First-principles data

formula  space group  lab value  theory  volume [Å³/atom]
Mg8CaSr3  P3m1  -  PET-MAD-S 1.6 (machine-learned potential)  31.3
In8Mg4Sb3As  Cm  -  PET-OMat-S (machine-learned potential)  27.0
SnBiSbTe4  R3m  -  rev-vdW-DF2  33.5
Ga2Co  P4/mmm  -  DFT-PBE  14.7
Al2NbCs3C3  P-62m  -  DFT-PBE  22.9
Al6SbP2As3  P31m  -  GFN1-xTB (tight binding)  21.9
CdHgZn6Se8  Cm  -  Stillinger-Weber (force field)  24.0
alpha-cesium lead iodide  Pm-3m  CsPbI3 (Pnma): volume = 44.51 Å³/atom (295 K, diffraction)  DFT (r2SCAN)  50.9
AlSb  F-43m  volume = 28.86 Å³/atom (diffraction)  PET-OMat-S+D3(BJ) (machine-learned potential)  29.1
Fe4CoMnO8  F-43m  -  DFT-PBE  9.8
chalcostibite copper antimony disulfide  -  volume = 20.70 Å³/atom (diffraction)  DFT-PBE  21.3
SnCa2PBr3  P4/mmm  -  DFT (r2SCAN)  29.6